Computed values

- TaTiRh6 (space group Fm-3m): rSCAN (remark: doubtful: it includes the strain energy of another functional's geometry) formation energy referenced to the Pm-3m phases of TiRh3 and TaRh3 -4.909 meV per atom
- BP (space group P-6m2): GFN1-xTB (tight binding) (remark: doubtful: it relaxed to a cell whose proportions differ from the given one's by over 8%) average volume per atom 11.0 Å3/atom; vs measured: BP (F-43m): volume = 11.68 Å³/atom (diffraction)
- ZrSiC2 (space group R3m): r²SCAN average volume per atom 13.4 Å3/atom
- cubic ReO3 (space group Pm-3m), at 10 GPa: rev-vdW-DF2 (remark: doubtful) electronic DOS in a window of about ±0.2 eV centered on the Fermi energy 0.219 states/eV per atom